Calculated properties

[WC] Y2W2O9 (P-1): calculated smallest direct gap = 3.024 eV
[rSCAN] Ca2ZnO3 (Cmc21): calculated smallest direct gap = 3.169 eV
[hybrid DFT (HSE06)] BeZn3SeTeS2 (Pmm2): calculated smallest direct gap = 2.078 eV
[hybrid DFT (HSE06)] LiBSe2 (I-42d): calculated smallest direct gap = 2.827 eV
[hybrid DFT (HSE06)] 15R-ZnS (R3m), +3.6% uniaxial strain along [11-20]: calculated smallest direct gap = 3.296 eV; vs measured: unstrained ZnS (β, F-43m): band gap 3.54 eV (300 K)
[DFT-LDA] CsRbHCl (R3m), (0001) in-plane biaxial strain of -0.8%: calculated smallest direct gap = 3.314 eV
[r2SCAN+D3(BJ)] KAlSi (P63/mmc): calculated smallest direct gap = 0.985 eV
[SCAN] MgGa2Se4 (magnesium gallium selenide) (Fd-3m): calculated smallest direct gap = 1.107 eV; vs measured: MgGa2Se4 (defect chalcopyrite-like, tetragonal, I-4): band gap 2.96 eV (powder, 300 K, UV-Vis-NIR diffuse reflectance)
[hybrid DFT (HSE06)] CaPbTe2 (R-3m): calculated smallest direct gap = 2.039 eV
[v2-sregTM] ordered Ga0.4Al0.6P0.6As0.4 (R3m): calculated smallest direct gap = 1.676 eV
[r2SCANh] CuPN2 (I-42d): calculated smallest direct gap = 3.341 eV
[WC] ordered Cd0.5Hg0.5S (P-4m2), at 4 GPa: calculated smallest direct gap = 0.179 eV
[HSE06+D3] S (sulphur) (Cmme): calculated smallest direct gap = 2.006 eV
[hybrid DFT (HSE06)] hexagonal delafossite ScCuO2, uniaxial [0001] strain of +2%, laterally clamped: calculated smallest direct gap = 3.743 eV; vs measured: unstrained ScCuO2 (3-layer polytype, R-3m): optical gap 3.88 eV (powder, UV-vis absorption spectra)
[hybrid DFT (HSE06)] Ca3CdO4 (Pmmm), (001) in-plane biaxial strain of -0.5%: calculated smallest direct gap = 4.262 eV
[DSH] BaSnF6 (barium hexafluorostannate) (R-3m): calculated smallest direct gap = 11.18 eV